DFT results

Al2CuCo, thin film exposing the (110) face, around 10 angstroms thick, outermost aluminum swapped out for nickel / PBEsol / net magnetic moment μ 0.3 Bohr magnetons per atom
Ru2GeSi (P21), (100) surface, 4.8 Å film / MACE-MPA-0 (machine-learned potential) / γ_surf 1.6 J m⁻²
Al2SeS, neutral Se vacancy in a sheet, 36-atom cell / HSE03 (remark: doubtful) / ionization potential (IP) 6.1 eV
Pb5S2Se2Te(100) surface (I4mm), t_film = 6.5 Å / PBEsol / γ_surf 0.5 J m⁻²
Ga4TiHf (I-4m2), Si at the Ga position (next to 6 Ga, 2 Hf and 4 Ti), 1 in every 16 substituted / PBE / mean density of states in a window of roughly ±0.4 eV centred on EF 0.384 states/eV per atom
A15 Nb3Al (Pm-3n) / WC / mean density of states in a window of roughly ±0.4 eV centred on EF 1.311 states/eV per atom
Bi2Sn6AuNi (C2), In at the Sn position (site 1 of 3), dopant: In, 5.56% / PBE / mean density of states in a window of roughly ±0.4 eV centred on EF 0.470 states/eV per atom
α-quartz GeO2 (P3221), neutral O vacancy, 27-atom cell, Ge-rich / PET-OMat-S (machine-learned potential) / formation energy 0.7 eV
Mg4SiGe (R-3m) / r²SCAN+D3(BJ) / enthalpy of formation -0.3 eV/atom
TiW2 (Fmmm), (100) surface, 9.5 Å film / r²SCAN+rVV10 / mean density of states in a window of roughly ±0.2 eV centred on EF 1.068 states/eV per atom
orthorhombic germanium monosulfide (Pnma), isolated sheet, 2 layers thick / rev-vdW-DF2 / ionization potential (IP) 5.1 eV [experimental value: GeS (orthorhombic (GeS-type, Pnma)): ionisation energy 5.7 eV (photoemission)]
GaAlSb2 (P-4m2) / PBEsol+D3(BJ) / volume per atom 28 Å^3/atom
Al2GaInN4(11-20) surface (P3m1), t_film = 8.1 Å / PBE / CBM depth below vacuum 4.2 eV
CaIrO3 (Cmcm), neutral O vacancy (4-fold site), 30-atom cell / SCAN / mean density of states in a window of roughly ±0.4 eV centred on EF 0.343 states/eV per atom / electron spin polarization in an energy window around EF -33.96 % / highest spin moment of any atom 0.590 μ_B
GaAl5N6 (R3), neutral Al vacancy (site 1 of 3), 48-atom cell / PBE / mean outward displacement of first-shell atoms from the defect site 0.218 Å / maximum atomic displacement in the host lattice 0.225 Å
hafnium ditelluride (HfTe2) (Fd-3m), (001) slab, t_film = 14.1 Å / CHGNet 0.3.0 (machine-learned potential) / γ_surf 0.1 J m⁻²
GaZnNi2, thin film exposing the (110) face, ≈8-Å-thick layer / LDA / calculated Eg 0.0 eV
Al7InN8 (P3m1) / PBEsol / volume per atom 11 Å^3/atom
ZnCd2MgS4 (Pm), Cl at the S position (next to 3 Cd and 1 Zn), dopant: Cl, 6.25% / r2SCAN / cell length a 6.695 Å / unit-cell edge length b 4.037 Å / unit-cell parameter c 6.992 Å / mean dopant-site bond length (CN = 4) 2.680 Å / ΔV/V (per-atom volumes) 1.782 %
germanium nitride (Ge3N4) (I-43d) / HSE06@PBE / calculated width of the largest electronic gap close to EF 2.980 eV / calculated E_LUMO − E_HOMO 2.980 eV
MoNbCSi (P3m1), B at the C position, dopant: B, 25% / r2SCAN / cell length a 3.010 Å / unit-cell parameter c 6.806 Å / mean dopant-site bond length (CN = 6) 2.271 Å / ΔV/V (per-atom volumes) 1.059 %
O3-type sodium chromium disulfide(11-20) surface, t_film = 7.1 Å / r2SCAN / highest spin moment of any atom 3.117 μ_B
MgSnN2 (P3m1) / revTPSS / calculated Eg 0.0 eV [experimental value: MgSnN2 (alloy, Fm-3m): band gap 2.3 eV]
calcium carbide-I(110) surface, t_film = 10.8 Å / r2SCAN / CBM depth below vacuum 3.3 eV
Sc3InN4 (P21/m), (010) surface, 8.1 Å film / SCAN / ionization potential (IP) 3.9 eV
Sn4Se3S5, isolated sheet / RPBE+D3 (remark: doubtful: it includes the strain energy of another functional's geometry) / mixing energy relative to isostructural SnSe2 and SnS2 sheets 5.909 meV atom⁻¹
Al4Sb2AsP (P-42m) / PBEsol (remark: doubtful: it includes the strain energy of another functional's geometry) / formation energy referenced to the P-43m phases of Al4Sb3P and Al4As3P 19.18 meV atom⁻¹
Zn2HgSeTe2 (Cm), neutral Te-site vacancy (next to 1 Hg and 3 Zn), (10-10) biaxial strain ε = +4.5% (indexed on the ordered crystal's axes), 24 atoms per cell / HSE06 / calculated width of the largest electronic gap close to EF 1.312 eV / calculated E_LUMO − E_HOMO 1.312 eV
CdZn2S3(100) surface (Cmc21), t_film = 5.9 Å / PBE / calculated minimum direct band gap 2.579 eV
Ti3Hf2CN4 (R3m), S at the N position (site 1 of 4), dopant: S, 6.25% / PBEsol (remark: doubtful: the k-mesh, or the interpolation on it, may be too coarse) / mean density of states in a window of roughly ±0.4 eV centred on EF 0.330 states/eV per atom
trigonal antimony triiodide, isolated sheet, 1 monolayer / r2SCAN / calculated minimum direct band gap 2.558 eV [experimental value: bulk SbI3 (R-3): band gap 2.2 eV]
Ti (Fm-3m), (110) surface, 17.2 Å film / SevenNet-l3i5 (machine-learned potential) / γ_surf 1.4 J m⁻² [experimental value: Ti (P63/mmc): mean surface energy 1.7 J/m²]